Within SevenNet-0 (machine-learned potential), a neutral N vacancy in Hf2ZrCN2 in I4/mmm (30-atom cell, from the pure elements) is found to have a defect formation energy of 3.6 eV.
Within PBE, the (0001) surface of ilmenite-type MnNiO3 in R-3 (13.7 Å film) (remark: not the ground state; doubtful) is found to have a net magnetic moment μ of 0.7 μB per atom.
Sb incorporated on the S sublattice (Sb_S) in SnPtSSe₃ in P3m1 (1 out of 4) was studied in LDA (remark: doubtful: it includes the strain energy of another functional's geometry), where its ΔE_sub equals 1.4 eV.
Within r2SCAN, the (010) face of lithium metaborate (LiBO₂) in P2₁/c (film thickness 4.4 Å) (remark: doubtful: the cell's symmetry or starting geometry may have kept it from a lower structure) is found to have a mean NN distance of 1.399 Å, a vertical distance between the film's topmost and bottommost nuclei of 3.054 Å and a shortest interatomic distance of 1.242 Å.
Ti₂GeSi₃(100) surface in C2 (film thickness 8.5 Å) was studied in r2SCAN, where its surface formation energy equals 1.8 J m-2.
A sheet of CuSnO2 in P4mm (2 layers) was studied in PBE+D3(BJ), where its WF equals 5.1 eV.
Within HSE06, a sheet of Ge3Bi3Sb2AsSe12 (remark: doubtful) is found to have an ionisation energy of 5.0 eV.
Experimentally, bulk InTe (tetragonal TlSe-type, I4/mcm) has a band gap of 0.4 eV (77 K, scanning tunnelling spectroscopy). Within HSE06, the (110) surface of InTe in C2/m (16.6 Å film) is found to have a computed Eg^dir of 0.948 eV.
Within PBE, the (110) surface of SnGeO4 in I41md (6.9 Å film) is found to have a computed Eg^dir of 1.723 eV.
Within PET-OMat-S (machine-learned potential), the (11-20) surface of HfWN2 in P-6m2 (5.8 Å film) is found to have a surface formation energy of 1.9 J m-2.
Ni3Ti-type TiPd₃(0001) surface (film thickness 6.8 Å) was studied in PET-OMat-S (machine-learned potential), where its surface formation energy equals 1.5 J m-2.
A neutral H vacancy defect (Vac_H) in β-sodium tetrahydridoborate in P4₂/nmc (24-atom simulation cell) was studied in PBE0@PBE, where its computed gap between the highest occupied and lowest unoccupied levels equals 3.264 eV, its total magnetic moment per cell equals 1 Bohr magnetons and its maximum spin magnetic moment on a single atom equals 0.134 Bohr magnetons.
Within LDA, ScAl₃O₆ in Cm (remark: doubtful) is found to have a me* of 1.51 m_0.
As measured, Bi2Te3 (R-3m) has an ionisation energy of 5.3 eV (photoemission threshold). A nanosheet of dibismuth tritelluride (Bi₂Te₃) in R3̄m (3 monolayers) was studied in PBE+D3(BJ), where its ionisation energy equals 4.9 eV.
Within PET-OMat-S (machine-learned potential), CaMnBi₂(100) surface in P4/nmm (film thickness 9.1 Å) (remark: not the ground state) is found to have a surface formation energy of 0.4 J m-2.
GeSi₂C₂Sn in P3m1 was studied in PET-MAD-S 1.6 (machine-learned potential), where its lowest zone-center optical phonon frequency (negative if imaginary) equals 103.2 cm^-1.
Within HSE06, GaAlAs2 in Pmn21 is found to have a computed Eg^dir of 1.737 eV.
Se incorporated on the Bi sublattice (Se_Bi) (next to 2 La, 7 Li and 1 Y) in Li₆LaYBi₄ in P2/m (1 out of 8) was studied in revPBE (remark: doubtful: it includes the strain energy of another functional's geometry), where its ΔE_sub equals -1.3 eV.
Within PBEsol, the (110) surface of CaBi2 in Cmcm (9.1 Å film) is found to have a WF of 2.8 eV.
Within Stillinger-Weber (force field), Zn₂Cd₃SSe₂Te₂ in Cm is found to have a polycrystalline shear modulus in the Voigt-Reuss-Hill approximation of 26.71 GPa, a Young's modulus E in the Hill approximation of 69.42 GPa, a highest Gamma-point phonon wavenumber of the calculated cell of 405.4 cm^-1, an E_mix (ref. Zn₅SSe₂Te₂ and Cd₅SSe₂Te₂, both Cm) of 28.21 meV atom⁻¹, a ν_VRH of 0.300 and a speed of sound (longitudinal, polycrystalline) of 4.093 km/s.
Within PBEsol, Hf incorporated on the Zr sublattice (Hf_Zr) (next to 6 Ge and 4 Si) in ZrTiSi₂Ge₂ in P2 (1 out of 4) is found to have a ΔE_sub of 0.2 eV.
Ta incorporated on the Zr sublattice (Ta_Zr) in rock salt zirconium(IV) carbide (dopant: Ta, 25%) was studied in PBEsol, where its density of states within about 0.4 eV of the Fermi energy equals 0.221 states/eV per atom.
Within PBEsol, 3R-calcium disilicide(101̄1) surface in R3̄m (film thickness 16.1 Å) is found to have a surface formation energy of 1.0 J m-2.
Within PBEsol, Sb incorporated on the Sn sublattice (Sb_Sn) in cubic barium metastannate in Pm3̄m (1 out of 7) is found to have a lattice parameter a of 4.152 Å, an average distance from the impurity site to the 6 nearest atoms of 2.034 Å and an atomic volume change ΔΩ/Ω0 of 1.275 %.
Within PBEsol, B incorporated on the Ge sublattice (B_Ge) (next to 4 Ge) in SnGe₂ in P3̄m1 (1 out of 16) is found to have a density of states within about 0.4 eV of the Fermi energy of 0.142 states/eV per atom.
Bi incorporated on the Ti sublattice (Bi_Ti) in TiGeO₄ in Pnc2 (1 out of 4) was studied in r2SCAN (remark: doubtful: the moment doesn't fit the electron count, so bands are partly filled on this k-mesh), where its total magnetic moment per cell equals 0.719 Bohr magnetons and its maximum spin magnetic moment on a single atom equals 0.131 Bohr magnetons.
Within LDA+U, VNbO₄(100) surface in I4̄m2 (film thickness 7.7 Å) is found to have a net magnetic moment μ of 0.3 μB per atom.
Within PBE+D3(BJ), a nanosheet of ZrSnSe₄ in P2/m (3 monolayers) is found to have a WF of 5.8 eV.
A nanosheet of GeSb₂SeTe₃ in R3m (1-layer) was studied in rev-vdW-DF2 (remark: doubtful), where its ionisation energy equals 5.4 eV.
CsCl-type MgSc(110) surface (film thickness 5.0 Å) was studied in LDA (remark: doubtful), where its total density of states (TDOS) at EF equals 1.568 states/eV per atom.
Ga incorporated on the Si sublattice (Ga_Si) (next to 4 Ge) in Ge₂Si₃ in C2/m (1 out of 18) was studied in PBE (remark: doubtful: it includes the strain energy of another functional's geometry), where its ΔE_sub equals 0.2 eV.
In₄Se₃S in P2₁ was studied in PET-MAD-S 1.6 (machine-learned potential) (remark: doubtful: it relaxed to a cell whose proportions differ from the given one's by over 8%), where its isotropic aggregate VS equals 1.863 km/s and its ΘD (elastic) equals 205.3 K.